Q: What does PBE give for CrF3 (R-3c)?
A: The largest atom-resolved magnetic moment is 2.33 Bohr magnetons, the volume magnetization μ0M is 0.00 T and the min(E_non-FM) − EFM is -15.6 meV per magnetic atom.
In the lab, CrF3 (R-3c) shows an ordered moment of 3 μB (for Cr, 4.2 K).

Q: What does r2SCAN+rVV10 give for BrCl (P1)?
A: The ΔHf is -0.05 eV/atom.

Task: estimate the r²SCAN result for niobium carbide (Nb10C7) (C2/m).
Answer: ΔHf -0.61 eV/atom

Q: What does r2SCAN+rVV10 give for proustite silver thioarsenite?
A: The ΔHf is -0.15 eV/atom.
In experiments on it, the formation enthalpy is -111.3 kJ/mol (powder, 298 K, high-temperature reaction calorimetry).

Task: estimate the HSE06 result for BaMgSiSe4 (Ama2).
Answer: computed Eg (direct) 3.40 eV

Q: What does r²SCAN give for cesium manganese sulfide (Cs2MnS2) (Ibam)?
A: The largest atom-resolved magnetic moment is 4.11 Bohr magnetons, the volume magnetization μ0M is 0.00 T and the min(E_non-FM) − EFM is -149 meV per magnetic atom.

Task: estimate the r²SCAN result for magnesium beryllium oxide (MgBe3O4) (Pmn21).
Answer: ΔHf -2.90 eV/atom

Q: What does r2SCAN+U+rVV10 give for Mn7Cl12 (R-3m)?
A: The computed Eg (direct) is 2.41 eV.